Simulation summary

1. Hf₂Pt₃ (space group Cmcm): SOGGA mean atomic volume 17.0 Å^3/atom
2. V3NbMn2 (space group P4/mmm): SevenNet-l3i5 (machine-learned potential) mean atomic volume 13.3 Å^3/atom
3. LaAg₂O₄ (space group I4₁/a), +1.5% (001) biaxial strain: r²SCAN mean atomic volume 14.0 Å^3/atom
4. Si₂C₃ (space group Imm2): GFN1-xTB (tight binding) mean atomic volume 10.5 Å^3/atom
5. Rb₂SrCdP₂ (space group P-4m2): r²SCAN mean atomic volume 31.6 Å^3/atom
6. Cd6SnSiNF (space group F-43m): PBEsol mean atomic volume 19.7 Å^3/atom
7. WO₃ (space group P6₃22): WC mean atomic volume 11.9 Å^3/atom; vs lab value: WO3 (P21/c): volume 13.22 Å³/atom (diffraction)
8. Sn₂Zn₂TeSSe₂ (space group P3m1), pressure: 2 GPa: r2SCAN+rVV10 mean atomic volume 26.0 Å^3/atom
9. Hf3Ta2SbN6 (space group P3m1): MACE-MPA-0 (machine-learned potential) mean atomic volume 12.4 Å^3/atom
10. Y₂GeC (space group P6₃/mmc): HISS mean atomic volume 20.8 Å^3/atom
11. ordered Cd₀.₅Hg₀.₅Se (space group P4/mmm), pressure: 1.5 GPa: PET-MAD-S 1.6 (machine-learned potential) mean atomic volume 23.0 Å^3/atom
12. NaCaLuF₆ (space group P3): PET-MAD-S 1.6 (machine-learned potential) mean atomic volume 11.8 Å^3/atom